rutile CrO2 in P42/mnm
functional: PBEsol
volume: 9.3 Å³ per atom
experiment: volume = 9.50 Å³/atom (diffraction)

ordered Ge$_{0.5}$Si$_{2.5}$N$_4$ in R$\bar{3}$m, under 3 GPa pressure
functional: PBE
volume: 8.6 Å³ per atom

S$_2$Ti in P$\bar{3}$m1
functional: PBE+D3(BJ)
volume: 18.0 Å³ per atom
experiment: volume = 19.14 Å³/atom (diffraction)

B$_6$Fe$_8$Sr$_3$ in Fmmm
functional: PBE
volume: 12.4 Å³ per atom

Cu$_3$P$_4$Sb$_2$ in P$\bar{4}$3m
functional: MACE-MPA-0 (machine-learned potential)
volume: 21.6 Å³ per atom

Cu$_2$O in Pn$\bar{3}$m
functional: PET-OMAD-S+D3(BJ) (machine-learned potential)
volume: 12.2 Å³ per atom
experiment: volume = 12.96 Å³/atom (diffraction)

rock-salt BrCs in Fm$\bar{3}$m
functional: PBEsol
volume: 46.5 Å³ per atom

KRbS$_3$ in Cmc2$_1$, uniaxial [001] strain of -3%
functional: PET-OMat-S (machine-learned potential)
volume: 29.7 Å³ per atom

Hf$_2$KO$_6$Sc in Amm2
functional: PET-OMAD-S+D3(BJ) (machine-learned potential)
volume: 13.3 Å³ per atom

NiAg in R-3m
functional: MACE-MPA-0 (machine-learned potential)
volume: 14.5 Å³ per atom

GaBNP in P-6m2, +0.5% biaxial strain in the (0001) plane
functional: PET-OMat-S+D3(BJ) (machine-learned potential)
volume: 15.9 Å³ per atom

HfO$_4$Sn in P2$_1$/c, uniaxial [001] strain of +1%
functional: PBEsol
volume: 12.3 Å³ per atom